Simulation summary

We ran r2SCAN on a (001)-oriented surface of tetragonal CaC2 [I4/mmm] (6.3-Å-thick slab) and found that its electron affinity is 3.61 eV.

When the neutral Ga vacancy (V_Ga) in a sheet of GaS (36-site supercell) is calculated with vdW-DF2, the net spin magnetic moment per cell is 1 μB and the maximum spin magnetic moment on a single atom is 0.268 μB.

When the (010) surface of Cu2SnS3 [Cc] (11.4 Å film) is calculated with LDA (remark: doubtful: it includes the strain energy of another functional's geometry), the surface energy per unit area is 0.71 J/m².

When InAl3AsPSb2 [Pmm2] is calculated with PET-MAD-S 1.6 (machine-learned potential), the isotropic aggregate V_P is 4.810 km s⁻¹, the polycrystalline shear wave velocity is 2.677 km s⁻¹ and the Θ_D (elastic) is 297.1 K.

We ran PBE+D3(BJ) on a sheet of GeAsSe [Pnna] (3 layers) and found that its electron affinity is 3.96 eV.

When Ti-site Cu (Cu_Ti) in tetragonal ordered Hf0.5Zr0.25Ti0.25O2 [I-4] (site fraction 1/4) is calculated with PBE, the energy of substitution is 10.15 eV.

We ran PBEsol on orthorhombic InSe [Pnnm] and found that its density ρ is 6.307 g/cc, its avg. NN distance r_NN is 2.644 Å, its lattice parameter along the a axis is 4.471 Å, its b is 11.05 Å, its unit-cell edge length c is 4.130 Å and its average distance d_avg from Se to the 3 nearest atoms is 2.690 Å. In the lab, InSe (rhombohedral, R3m) shows a density of 5.59 g/cm³.

We ran revTPSS on rock-salt ScN [Fm-3m] and found that its near-Fermi-level density of states (DOS, window half-width ≈ 0.4 eV) is 0.035 states/eV per atom.

When a (100) surface slab of SiO2 (thickness of about 13 Å, with substitution of the outermost O by S) is calculated with HSE06@PBE, the valence band maximum below the vacuum level is 4.95 eV.

We ran LDA on trigonal ordered PtSe1.5Te0.5 [P3m1] and found that its near-Fermi-level density of states (DOS, window half-width ≈ 0.4 eV) is 0.334 states/eV per atom.

When wurtzite AlAs is calculated with PBEsol, the mean atomic volume is 22.9 Å3/atom. Experimentally, AlAs (F-43m) has a volume of 22.67 Å³/atom (diffraction).

When the neutral Al vacancy (V_Al) (site 4 of 10) in triclinic ordered AlSb0.5P0.1As0.4 [P1] (40-site supercell) is calculated with PBEsol, the mean outward NN displacement Δr around the defect is -0.268 Å and the greatest distance moved by any host atom is 0.428 Å.

We ran vdW-DF on the neutral Li vacancy (V_Li) (site 2 of 2) in rhombohedral Li2NbBiO6 [R3] (40-site supercell) and found that its calculated maximum gap around the Fermi energy is 1.466 eV and its calculated energy gap between occupied and unoccupied states is 0.000 eV.

We ran PBEsol on Hf substituting for Ti in TiWC [P3m1] (1 in 9) and found that its near-Fermi-level density of states (DOS, window half-width ≈ 0.4 eV) is 0.446 states/eV per atom.

We ran WC on orthorhombic Ca2AuN [Cmcm] and found that its calculated VBM–CBM gap is 0.00 eV.

When cubic ordered AgBr0.25Cl0.75 [P-43m] is calculated with PBE (remark: doubtful: it includes the strain energy of another functional's geometry), the AgBr–AgCl mixing energy (F-43m endmembers as reference) is 1.325 meV/atom.